Computed values

Calculations on the (010) face of Cs4RbF5 in C2/m (6.4 Å thick) with HSE06@PBE yield a calculated E_g (direct) of 5.769 eV.
Calculations on Ge2PBr in Pmn21 with HSE06@PBE yield a calculated E_g (direct) of 1.704 eV.
Calculations on a sheet of 2H beta-GaSe (1 layer thick) with HSE06@PBE yield a calculated E_g (direct) of 2.947 eV. Experiment gives bulk GaSe (P63/mmc) a smallest direct gap of 1.97 eV (powder, diffuse reflectance).
With HSE06@PBE, we obtain for the (11-20) face of Pb2SSe in P3m1 (5.0 Å thick) a calculated E_g (direct) of 2.385 eV. Experiment gives bulk PbS0.5Se0.5 (alloy, Fm-3m) a band gap of 0.33 eV (300 K).